ZnMg2F6 (space group Pnnm), at 600 K by r²SCAN → lattice thermal conductivity 3.5 W/(m·K), isotopically pure κph 3.5 W/(m·K), lattice thermal conductivity κL for 100 nm grains 3.0 W/(m·K), phonon thermal diffusivity Dph 1.0 mm²/s, CV/V 3.42 MJ/(m³ K), anharmonic phonon line width in % of frequency (heat-capacity-weighted average) 4.9
BaNdCuO5B (space group P4bm), at 600 K by r²SCAN → lattice contribution to the thermal conductivity parallel to a 2.1 W/(m·K), b-direction phonon thermal conductivity kph 2.1 W/(m·K), lattice thermal conductivity κl in the c direction 1.0 W/(m·K)
SnCr8Cu3S16 (space group R3m), at 600 K by r²SCAN (remark: metallic, and in good metals electrons carry most of the heat; the lattice part leaves out scattering by electrons, so may be too high) → lattice contribution to the thermal conductivity parallel to a 5.4 W/(m·K), b-direction phonon thermal conductivity kph 5.4 W/(m·K), lattice thermal conductivity κl in the c direction 5.7 W/(m·K)
Sn3Cs2Sb2S10 (space group P2_1/c), at 300 K by r2SCAN+rVV10 → lattice contribution to the thermal conductivity parallel to a 0.52 W/(m·K), b-direction phonon thermal conductivity kph 0.47 W/(m·K), lattice thermal conductivity κl in the c direction 0.77 W/(m·K)
AlTaO4 (space group I41md), at 300 K by r²SCAN → lattice thermal conductivity 11 W/(m·K), isotopically pure κph 11 W/(m·K), lattice thermal conductivity κL for 100 nm grains 6.6 W/(m·K), phonon thermal diffusivity Dph 3.8 mm²/s, CV/V 2.85 MJ/(m³ K), anharmonic phonon line width in % of frequency (heat-capacity-weighted average) 1.9 [measured: AlTaO4 (C2/m): thermal conductivity = 3.9 W/(m K) (polycrystal, 94.5% dense, 298 K, laser flash with DSC heat capacity)]
LaCaPS (space group R3m), at 600 K by r2SCAN+rVV10 → lattice contribution to the thermal conductivity parallel to a 3.8 W/(m·K), b-direction phonon thermal conductivity kph 3.8 W/(m·K), lattice thermal conductivity κl in the c direction 2.3 W/(m·K)
barium trisulfide (space group P-42_1m), at 300 K by r2SCAN+rVV10 → lattice contribution to the thermal conductivity parallel to a 2.3 W/(m·K), b-direction phonon thermal conductivity kph 2.3 W/(m·K), lattice thermal conductivity κl in the c direction 2.1 W/(m·K)
K2Zn(SeO3)2 (space group R-3m), at 300 K by r²SCAN → lattice thermal conductivity 1.8 W/(m·K), isotopically pure κph 1.8 W/(m·K), lattice thermal conductivity κL for 100 nm grains 1.6 W/(m·K), phonon thermal diffusivity Dph 0.79 mm²/s, CV/V 2.26 MJ/(m³ K), anharmonic phonon line width in % of frequency (heat-capacity-weighted average) 6.2
GaCdPS (space group R3m), at 600 K by r²SCAN → lattice contribution to the thermal conductivity parallel to a 8.7 W/(m·K), b-direction phonon thermal conductivity kph 8.7 W/(m·K), lattice thermal conductivity κl in the c direction 6.7 W/(m·K)
HfLa2O5 (space group Cmcm), at 600 K by r²SCAN → lattice thermal conductivity 2.9 W/(m·K), isotopically pure κph 2.9 W/(m·K), lattice thermal conductivity κL for 100 nm grains 2.4 W/(m·K), phonon thermal diffusivity Dph 1.3 mm²/s, CV/V 2.24 MJ/(m³ K), anharmonic phonon line width in % of frequency (heat-capacity-weighted average) 5.6
Fe2Rb4O5 (space group C2/c), at 300 K by r2SCAN+U → lattice contribution to the thermal conductivity parallel to a 0.90 W/(m·K), b-direction phonon thermal conductivity kph 0.74 W/(m·K), lattice thermal conductivity κl in the c direction 1.0 W/(m·K)
MnDy2BaO5 (space group Pnma), at 300 K by r2SCAN+U → lattice thermal conductivity 3.3 W/(m·K), isotopically pure κph 3.3 W/(m·K), lattice thermal conductivity κL for 100 nm grains 2.4 W/(m·K), phonon thermal diffusivity Dph 1.3 mm²/s, CV/V 2.48 MJ/(m³ K), anharmonic phonon line width in % of frequency (heat-capacity-weighted average) 2.9
Tb2BaO4 (space group Pnma), at 300 K by r²SCAN → lattice thermal conductivity 5.3 W/(m·K), isotopically pure κph 5.4 W/(m·K), lattice thermal conductivity κL for 100 nm grains 3.7 W/(m·K), phonon thermal diffusivity Dph 2.4 mm²/s, CV/V 2.25 MJ/(m³ K), anharmonic phonon line width in % of frequency (heat-capacity-weighted average) 2.4
Ca3Sr2As4 (space group P2_1/c), at 300 K by r2SCAN+rVV10 → lattice thermal conductivity 1.6 W/(m·K), isotopically pure κph 1.6 W/(m·K), lattice thermal conductivity κL for 100 nm grains 1.3 W/(m·K), phonon thermal diffusivity Dph 1.1 mm²/s, CV/V 1.50 MJ/(m³ K), anharmonic phonon line width in % of frequency (heat-capacity-weighted average) 1.8
Nb2Cu3O8 (space group P-1), at 600 K by r²SCAN → lattice thermal conductivity 2.0 W/(m·K), isotopically pure κph 2.0 W/(m·K), lattice thermal conductivity κL for 100 nm grains 1.8 W/(m·K), phonon thermal diffusivity Dph 0.68 mm²/s, CV/V 2.90 MJ/(m³ K), anharmonic phonon line width in % of frequency (heat-capacity-weighted average) 7.5
CrBaSe2F (space group P2_1/m), at 600 K by r²SCAN → lattice thermal conductivity 1.3 W/(m·K), isotopically pure κph 1.3 W/(m·K), lattice thermal conductivity κL for 100 nm grains 1.1 W/(m·K), phonon thermal diffusivity Dph 0.72 mm²/s, CV/V 1.77 MJ/(m³ K), anharmonic phonon line width in % of frequency (heat-capacity-weighted average) 4.8
NiGa2Se4 (space group P-3m1), at 300 K by r2SCAN+rVV10 → lattice contribution to the thermal conductivity parallel to a 14 W/(m·K), b-direction phonon thermal conductivity kph 14 W/(m·K), lattice thermal conductivity κl in the c direction 1.6 W/(m·K)
Sn2Zn2As3N (space group C2), at 600 K by r²SCAN → lattice thermal conductivity 4.5 W/(m·K), isotopically pure κph 4.6 W/(m·K), lattice thermal conductivity κL for 100 nm grains 2.7 W/(m·K), phonon thermal diffusivity Dph 2.4 mm²/s, CV/V 1.86 MJ/(m³ K), anharmonic phonon line width in % of frequency (heat-capacity-weighted average) 2.1
orthorhombic TiGd2O5, at 300 K by r²SCAN → lattice thermal conductivity 6.7 W/(m·K), isotopically pure κph 6.7 W/(m·K), lattice thermal conductivity κL for 100 nm grains 3.8 W/(m·K), phonon thermal diffusivity Dph 2.9 mm²/s, CV/V 2.34 MJ/(m³ K), anharmonic phonon line width in % of frequency (heat-capacity-weighted average) 2.2
Sr3AlO4F (space group I4/mcm), at 300 K by r²SCAN → lattice contribution to the thermal conductivity parallel to a 1.9 W/(m·K), b-direction phonon thermal conductivity kph 1.9 W/(m·K), lattice thermal conductivity κl in the c direction 1.7 W/(m·K)
Mg2Al2Se5 (space group P-3m1), at 300 K by r2SCAN+rVV10 → lattice thermal conductivity 5.9 W/(m·K), isotopically pure κph 6.2 W/(m·K), lattice thermal conductivity κL for 100 nm grains 4.0 W/(m·K), phonon thermal diffusivity Dph 3.6 mm²/s, CV/V 1.64 MJ/(m³ K), anharmonic phonon line width in % of frequency (heat-capacity-weighted average) 1.9
La3O3S (space group R-3), at 300 K by r²SCAN → lattice contribution to the thermal conductivity parallel to a 9.5 W/(m·K), b-direction phonon thermal conductivity kph 9.5 W/(m·K), lattice thermal conductivity κl in the c direction 6.0 W/(m·K)
lithium ytterbium fluoride (space group I4_1/a), at 300 K by r²SCAN → lattice thermal conductivity 5.4 W/(m·K), isotopically pure κph 5.4 W/(m·K), lattice thermal conductivity κL for 100 nm grains 3.6 W/(m·K), phonon thermal diffusivity Dph 1.8 mm²/s, CV/V 3.02 MJ/(m³ K), anharmonic phonon line width in % of frequency (heat-capacity-weighted average) 2.2
AlPSeS3 (space group P1), at 300 K by r²SCAN → lattice thermal conductivity 6.4 W/(m·K), isotopically pure κph 6.5 W/(m·K), lattice thermal conductivity κL for 100 nm grains 3.9 W/(m·K), phonon thermal diffusivity Dph 4.4 mm²/s, CV/V 1.47 MJ/(m³ K), anharmonic phonon line width in % of frequency (heat-capacity-weighted average) 0.85